Calculated properties

Boltzmann equation in r²SCAN+rVV10 run on claudetite I (arsenic trioxide), temperature: 300 finished: mean lattice thermal conductivity at 300 K by the Boltzmann equation in r2SCAN = 2.13 W/(m K), lattice thermal conductivity in its worst direction at 300 K by the Boltzmann equation in r2SCAN = 1.14 W/(m K), ratio of the lattice thermal conductivity in r2SCAN with dispersion forces at 300 K in the best direction to that in the worst = 3.1, mean width of the phonons, as a share of their frequency, in r2SCAN with dispersion forces at 300 K = 2.8 %, share of the lattice thermal conductivity that is tunnelling between modes at 300 K by the Boltzmann equation in r2SCAN = 9.00 %
full matrix elements in PBEsol, on HSE06's bands run on In2GaAlP4 (I-42m, no. 121), carriers: electrons finished: electron mobility from full matrix elements = 1300 cm²/(V s)
r²SCAN run on K5AlO4 (Pbca) finished: energy of formation = -1.9 eV per atom
r²SCAN run on Hg2InPb (P4/mmm, no. 123) finished: volume = 27 Å³ per atom
r²SCAN run on cubic nickel disulfide finished: bulk modulus = 94 GPa [measured: bulk modulus = 109 GPa (vaesite, isothermal, linear P-V fit to 4 GPa, static compression)]
HSE run on Cd3ZnTe4 (P-43m) finished: calculated band gap = 1.7 eV
linear response in r²SCAN run on Zr4NbN5 (I4/m, no. 87) finished: electron-phonon coupling λ = 1.31
r²SCAN+D4 run on zirconium diiodide (ZrI2) (P63/mmc, no. 194), temperature: 300 finished: lattice thermal conductivity in its best direction at 300 K by the Boltzmann equation in r2SCAN = 13.93 W/(m K), mean lattice thermal conductivity with one isotope of each element at 300 K by the Boltzmann equation in r2SCAN = 9.67 W/(m K), share of the heat-carrying phonons' scattering that is by four-phonon collisions at 300 K by the Boltzmann equation in r2SCAN = 5.7 %, free path beyond which half of the heat is carried at 300 K by the Boltzmann equation in r2SCAN = 68.2 nm, lattice thermal conductivity along a at 300 K by the Boltzmann equation in r2SCAN = 13.93 W/(m K), lattice thermal conductivity along b at 300 K by the Boltzmann equation in r2SCAN = 13.93 W/(m K)
r²SCAN+rVV10, from the optical spectrum run on LiCuMo2N4 (R3m, no. 160) finished: plasma energy of the free electrons = 2.93 eV
Boltzmann equation in PET-MAD, on a structure that the potential relaxed and DFT didn't run on AlIrMo3O8 (P63mc), temperature: 300 finished: mean lattice thermal conductivity at 300 K by the Boltzmann equation in a learned potential = 17.43 W/(m K), lattice thermal conductivity in its best direction at 300 K by the Boltzmann equation in a learned potential = 19.32 W/(m K), lattice thermal conductivity in its worst direction at 300 K by the Boltzmann equation in a learned potential = 13.67 W/(m K), ratio of the best direction's lattice thermal conductivity to the worst's at 300 K by the Boltzmann equation in a learned potential = 1.41, mean lattice thermal conductivity with one isotope of each element at 300 K by the Boltzmann equation in a learned potential = 17.91 W/(m K), mean width of the phonons, as a share of their frequency, at 300 K by the Boltzmann equation in a learned potential = 0.78 %
Boltzmann equation in r²SCAN+U run on LaGdTi2O7 (P21, no. 4), temperature: 300 (remark: without scattering by spins) finished: mean lattice thermal conductivity in r2SCAN+U at 300 K = 2.95 W/(m K), lattice thermal conductivity in its worst direction at 300 K by the Boltzmann equation in r2SCAN+U = 2.08 W/(m K), ratio of the best direction's lattice thermal conductivity to the worst's at 300 K by the Boltzmann equation in r2SCAN+U = 1.75
r²SCAN+rVV10 run on CdTe2 (Pnnm, no. 58) finished: shear modulus = 12 GPa, Young's modulus = 32 GPa
r²SCAN run on Rh2Si (Pnma), (210) surface finished: work function = 4.9 eV
r²SCAN+U run on TiTaO4 (I41md) finished: energy of formation = -3.2 eV per atom
r²SCAN run on La2AuGe3 (P-6m2, no. 187) finished: density = 7.96 g/cm³, energy above competing phases = 22 meV/atom, cohesive energy = 4.69 eV/atom, states at Fermi level = 0.38 per eV per atom
r²SCAN run on calcium pyrovanadate (Ca2V2O7) (Ima2, no. 46) finished: net moment = 0.0 μB per atom
r²SCAN+rVV10 run on Co2Al2Ge (P-4c2, no. 116) finished: net moment = 0.0 μB per atom
GGA-PBEsol run on Y3AlB (Pm-3m, no. 221) finished: calculated band gap = 0.0 eV
Boltzmann equation in PET-MAD, on a structure that the potential relaxed and DFT didn't run on IrGeP (Pmn21, no. 31), temperature: 300 finished: mean lattice thermal conductivity at 300 K by the Boltzmann equation in a learned potential = 23.16 W/(m K), lattice thermal conductivity in its best direction at 300 K by the Boltzmann equation in a learned potential = 26.36 W/(m K), lattice thermal conductivity in its worst direction at 300 K by the Boltzmann equation in a learned potential = 20.62 W/(m K), ratio of the best direction's lattice thermal conductivity to the worst's at 300 K by the Boltzmann equation in a learned potential = 1.28, mean lattice thermal conductivity with one isotope of each element at 300 K by the Boltzmann equation in a learned potential = 24.33 W/(m K), mean width of the phonons, as a share of their frequency, at 300 K by the Boltzmann equation in a learned potential = 0.53 %
r²SCAN+rVV10 run on KMgBr3 (R-3, no. 148) finished: shear modulus = 9 GPa, Young's modulus = 23 GPa
r²SCAN, for the best-conducting or the mean polarisation run on SrCaNi2H6 (Fm-3m, no. 225) finished: energy of the lowest plasmon for the best-conducting or the mean polarisation = 1.89 eV
Boltzmann equation in r²SCAN+rVV10 run on Rb3Ag2GaS4 (Pna21) finished: share of the lattice thermal conductivity that is tunnelling between modes in r2SCAN with dispersion forces at 300 K = 40 %, ratio of the best direction's lattice thermal conductivity to the worst's at 300 K by the Boltzmann equation in r2SCAN = 1.26, lattice thermal conductivity in its worst direction at 300 K by the Boltzmann equation in r2SCAN = 0.40 W/(m K), mean width of the phonons, as a share of their frequency, in r2SCAN with dispersion forces at 300 K = 4.9 %, mean lattice thermal conductivity at 300 K by the Boltzmann equation in r2SCAN = 0.43 W/(m K)
r²SCAN run on Pd3H2 (R-3c, no. 167) finished: volume = 10 Å³ per atom
Boltzmann equation in PET-MAD, on a structure that the potential relaxed and DFT didn't run on yttrium phosphate (YPO4) (I41/amd, no. 141), temperature: 300 finished: mean lattice thermal conductivity at 300 K by the Boltzmann equation in a learned potential = 16.54 W/(m K), lattice thermal conductivity in its best direction at 300 K by the Boltzmann equation in a learned potential = 24.11 W/(m K), lattice thermal conductivity in its worst direction at 300 K by the Boltzmann equation in a learned potential = 12.75 W/(m K), ratio of the best direction's lattice thermal conductivity to the worst's at 300 K by the Boltzmann equation in a learned potential = 1.89, mean lattice thermal conductivity with one isotope of each element at 300 K by the Boltzmann equation in a learned potential = 16.57 W/(m K), mean width of the phonons, as a share of their frequency, at 300 K by the Boltzmann equation in a learned potential = 0.96 % [measured: thermal conductivity = 12.02 W/(m K) (polycrystal, 98% dense, 293 K, from thermal diffusivity and specific heat)]
r²SCAN+U run on potassium metavanadate (KVO3) (Pbcm, no. 57) finished: shear modulus = 11 GPa, Young's modulus = 31 GPa
r²SCANh run on Mg2Ti3O8 (C2/m, no. 12) finished: net moment = 0.0 μB per atom
r²SCAN run on Sr3Hg3Sb4 (I-43d, no. 220) finished: calculated band gap = 0.3 eV
r²SCAN+U run on Gd2CuTiO6 (P21/c, no. 14) finished: density = 7.40 g/cm³, energy above competing phases = 33 meV/atom
r²SCAN run on TiMo3N4 (P63mc, no. 186) finished: bulk modulus = 320 GPa
r²SCAN+D4 run on bismuth sulfide (Bi2S3) (P21/m, no. 11) finished: energy of formation = -0.4 eV per atom [measured: Bi2S3 (Pnma): formation enthalpy = -143 kJ/mol (298 K)]
r²SCAN run on ZnGa5Ge2N8 (P-42m, no. 111), spin-orbit: if heavy finished: resistivity at 300 K of a square wire 8 nm wide in r2SCAN, with any correction for spin-orbit coupling = 58.3 μΩ cm
r²SCAN+rVV10 run on (100) Tl5SrTiVS8 surface (P21, no. 4) (remark: perhaps lowered by a distortion) finished: surface energy = 0.3 J/m²